r²SCAN+D3(BJ)-ATM run on strontium aluminum sulfide SrAl2S4 [I422] finished: harmonic mean of the directional hole effective masses = 1.364 m_0
r²SCAN+D4 run on barium gold zinc arsenide Ba3Au2Zn2As4 [P-3m1], +1.5% uniaxial strain along [1-100] finished: total energy per atom referenced to zero strain = 1.482 meV/atom, tension-positive uniaxial stress = 1.314 GPa
HSE06 run on WAg2Cu intermetallic [Pmmm] finished: lowest zone-centre optic mode frequency (negative when imaginary) = 55.60 cm⁻¹
PBEsol run on Sr2HfSe4 [I4/mmm] (remark: doubtful: the gap is so narrow that the bands may be crossed or inverted) finished: calculated energy band gap = 0.1 eV
r²SCAN+D3(BJ)-ATM+SOC run on NbPt2S3Se3 [Cm] finished: DOS within ~0.2 eV of EF = 0.333 states/eV per atom
HSE06 run on CrPdNi4 intermetallic [F-43m], on the lattice of WPdNi4 finished: net spin moment = 1.2 μ_B/atom
r²SCAN+rVV10 run on SnGe3O6 [R3] finished: enthalpy of formation = -1.6 eV atom⁻¹
PBEsol run on magnesium manganese phosphide MgMnP [P4/nmm] finished: enthalpy of formation = -0.6 eV atom⁻¹
LDA run on Co2C [Pnnm], -2.25% biaxial strain in the (001) plane, other dimensions held finished: calculated energy band gap = 0.0 eV
PBEsol run on lanthanum aluminum oxide La3AlO [Pm-3m], on the lattice of La3SnO finished: intraband plasma frequency ωp (isotropic average) = 4.021 eV, direction-averaged ρλ = 16.98 10⁻¹⁶ Ω m²
r2SCAN run on rock-salt TiN [Fm-3m], +2.4% biaxial strain in the (111) plane, other dimensions held finished: DOS within ~0.2 eV of EF = 0.439 states/eV per atom, average band velocity magnitude at EF = 6.819 10⁵ m/s, intraband plasma frequency ωp (isotropic average) = 7.511 eV, free-carrier plasma energy in the ab plane = 7.444 eV, unscreened plasma frequency along c = 7.645 eV, direction-averaged ρλ = 6.234 10⁻¹⁶ Ω m² [lab value: unstrained TiN (Fm-3m): plasma energy 7 eV]
rev-vdW-DF2 run on ScHfZnCd intermetallic [P4mm], on the lattice of ScHfZnIn finished: DOS within ~0.2 eV of EF = 0.829 states/eV per atom, average band velocity magnitude at EF = 3.096 10⁵ m/s
r2SCAN run on rubidium tantalum fluoride RbTaF6 [Fm-3m], +2% uniaxial strain along [111] (remark: without LO-TO splitting) finished: highest optical phonon frequency at Γ = 692 cm⁻¹
PBEsol run on sodium gallium tin oxide NaGaSnO4 [I-4] finished: calculated energy band gap = 2.4 eV
HSE06 run on Mg2GaSn intermetallic [I4/mmm], on the lattice of Mg2AlSn finished: calculated energy band gap = 0.0 eV
HSEsol run on Zr4W intermetallic [I4/m] finished: DOS within ~0.2 eV of EF = 0.914 states/eV per atom
PBEsol run on Ca4La4IrRu intermetallic [I4/mmm] finished: calculated energy band gap = 0.0 eV
r2SCAN run on magnesium zinc telluride Mg3Zn4Te7 [R3m] finished: crystallographic density Dx = 4.737 g/cm³, mean NN distance = 2.685 Å, length of lattice vector a = 4.418 Å, cell length c = 76.36 Å, mean distance d_avg of the 4 nearest atoms from the Te site = 2.714 Å
r2SCAN run on Nb5Zn intermetallic [P-62m], on the lattice of Zr5Zn finished: DOS within ~0.2 eV of EF = 1.321 states/eV per atom, intraband plasma frequency ωp (isotropic average) = 3.242 eV, free-carrier plasma energy in the ab plane = 3.174 eV, unscreened plasma frequency along c = 3.372 eV, direction-averaged ρλ = 12.84 10⁻¹⁶ Ω m², ρ0λ within the basal plane = 14.08 10⁻¹⁶ Ω m²
r2SCAN run on strontium yttrium scandium oxide Sr4YSc7O16 [Pm], at 2 GPa finished: length of lattice vector a = 9.716 Å, b-axis length = 3.203 Å, cell length c = 11.32 Å, crystallographic density Dx = 4.761 g/cm³, mean NN distance = 2.165 Å, minimum first-shell distance around Sc = 2.062 Å
LDA run on Sb2O3 [P21/c], -2.4% biaxial strain in the (010) plane finished: total energy per atom referenced to zero strain = 6.885 meV/atom, average of the two in-plane principal stresses (tension taken as positive) = -2.920 GPa
r2SCAN run on BaS3 [P-421m], +1.5% biaxial strain in the (001) plane, other dimensions held finished: calculated minimum direct energy gap = 1.802 eV [lab value: BaS3 (P-421m): optical gap 2.6 eV (give or take 0.1, at room temperature, from a Tauc plot of transmittance, on a polycrystalline film)]
PET-OMat-S (machine-learned potential) run on Sn3SiGe4 [Cm], +3% uniaxial strain along [001] finished: mean atomic volume = 28 Å³ per atom
LAK run on PdNiAgIn2 intermetallic [P3m1], at 4 GPa finished: mean atomic volume = 19 Å³ per atom